DFT results

| formula | space group | case | theory | result | measured |
|---|---|---|---|---|---|
| tetragonal LaMnGe | P4/nmm, #129 | -2% axial strain in the [001] direction | DFT (LDA) | net moment 0.46 μB per atom | - |
| HfIrPd | Cmcm | - | DFT-PBEsol | energy of formation -0.72 eV per atom | - |
| VAu3 | Pm-3m | spins up-up-down-down | DFT (LDA) | density of states within about 0.4 eV of the Fermi level 1.331 states/eV per atom; largest spin moment on one atom 2.349 μB; energy relative to the parallel start 138.1 meV per V atom | - |
| monoclinic PbS2O8 | C2/m, #12 | - | rev-vdW-DF2 | median energy of the optical transitions 3.010 eV | - |
| rhombohedral Li2CaAg2P2 | R-3m, #166 | -2.4% biaxial strain parallel to (10-10) | hybrid DFT (HSE06) | computed band gap 0.00 eV | - |
| C4H6O4 | P21/c | - | r2SCAN+D3(BJ) | volume 9.1 Å³ per atom | volume 8.67 Å³/atom (180 K, diffraction) |
| Cd2Zn2SeTe3 | P3m1 | - | DFT (r2SCAN) | volume 30.4 Å³ per atom | - |
| rhombohedral CH6F6N3Sb | R-3m, #166 | - | rVV10 | lowest optical phonon at the zone centre (negative if imaginary) 46.07 cm⁻¹ | - |